DFT results

BLYP run on perovskite YTiO3 in Pnma, No. 62 (remark: the same as without the splitting, since it is a metal in BLYP) finished: top Γ-point phonon frequency ν_max with the long-range dipole-dipole (LO-TO) correction = 498 1/cm
vdW-DF-cx run on CaMgSi in Pnma, No. 62 finished: cell length a = 7.410 Å, cell length b = 4.410 Å, c-axis lattice parameter = 8.257 Å [experiment: a = 7.476, b = 4.426, c = 8.301 Å (powder XRD, on the paper's own axes)]